DFT results

BaFe2PAs (space group I4mm) / MS2 / density of states within about 0.2 eV of the Fermi level: 0.568 states/eV per atom
NbHfN2 (space group P-6m2) / PBE / lowest optical phonon at the zone centre (negative if imaginary): 126.9 cm⁻¹
Sn2Si4C5Ge (space group P3m1) / LDA (remark: doubtful: it includes the strain energy of another functional's geometry) / formation energy: 0.18 eV per atom
Sb6Al2N7P (space group Cm) / PBE / theoretical band gap: 0.00 eV
AlGa2In3As6 (space group P-4m2) / PET-OMAD-S+D3(BJ) (machine-learned potential) / volume: 24.6 Å³ per atom
MoCaSr2O6 (space group Fm-3m), P = 1.5 GPa / PBEsol / electron effective mass: 0.84 electron masses
Cu2ZnSiSe4 (space group I-4) / LDA / volume: 20.2 Å³ per atom
rock-salt HfC (space group Fm-3m), +3% biaxial strain in the (110) plane, other dimensions held / r2SCAN / density of states within about 0.2 eV of the Fermi level: 0.120 states/eV per atom / energy relative to the unstrained cell: 40.16 meV/atom / mean in-plane stress, positive in tension: 16.58 GPa
GeSiO4 (space group C2/m), P = 6 GPa / PBEsol / electron effective mass: 0.38 electron masses
Mo2SSe3, sheet, +2% uniaxial strain in its plane, at right angles to a shortest lattice vector, other dimensions held / PBE (remark: doubtful) / electron affinity: 4.03 eV
CsPbBr3 (space group Pnma) / PBE+D3(BJ) / theoretical smallest direct gap: 2.925 eV
Zn2CdO3 (space group P6_3mc), ε_[0001] = +2.4%, uniaxial / PBEsol / mean transverse strain: -0.907 %
SnSSe (space group R3m), on the lattice of WSSe / PBE+D3(BJ) / density of states within about 0.2 eV of the Fermi level: 0.568 states/eV per atom / mean Fermi velocity: 7.240 10⁵ m/s
CuAg2O3 (space group C2/c), ε_[100] = +1.5%, uniaxial / LDA / density of states within about 0.4 eV of the Fermi level: 0.497 states/eV per atom
ZnCdCaO3 (space group P3m1) / HSE06 / theoretical band gap: 2.01 eV
Sn2Si2CGe3 (space group Amm2), ε_[010] = +1.5%, uniaxial / SevenNet-l3i5 (machine-learned potential) (remark: doubtful: it relaxed to a cell whose proportions differ from the given one's by over 8%) / energy relative to the unstrained cell: 0.628 meV/atom / uniaxial stress, positive in tension: 0.608 GPa
Be3CS (space group P3m1), -2.4% biaxial strain in the (0001) plane / PET-MAD-S 1.6+D3(BJ) (machine-learned potential) (remark: doubtful: it relaxed to a cell whose proportions differ from the given one's by over 8%) / energy relative to the unstrained cell: 15.47 meV/atom / mean in-plane stress, positive in tension: -9.539 GPa
WTiC (space group P3m1) / PET-OMat-S (machine-learned potential) / shear modulus (Hill average): 108.8 GPa / Young's modulus (Hill average): 280.7 GPa / elastic constant C11: 424.4 GPa / elastic constant C12: 116.2 GPa / elastic constant C13: 134.9 GPa / elastic constant C33: 389.4 GPa
TiZrSr2O6 (space group P4/mcc), +3% biaxial strain parallel to (001) / PBEsol (remark: doubtful) / hole mass (harmonic mean over directions): 1.902 m_e
Ga3PAs2 (space group P3m1) / GW (G0W0 from PBE) / theoretical smallest direct gap: 0.955 eV
KI (potassium iodide) (space group Fm-3m), P = 2 GPa / r2SCAN / volume: 39.6 Å³ per atom; vs lab value: KI (Fm-3m) at ambient pressure: volume 43.78 Å³/atom (diffraction)
VOBr (vanadium(III) oxybromide), two-dimensional (2D) nanosheet, lattice fixed to that of TiOBr / r2SCAN / magnetic moment: 0.67 μB per atom
PbSrZr2O6 (space group Cmmm) / PBEsol / volume: 13.9 Å³ per atom
LiNa5Se6 (space group P-62m), ε_[001] = -0.8%, uniaxial / PET-MAD-S 1.6 (machine-learned potential) / volume: 24.9 Å³ per atom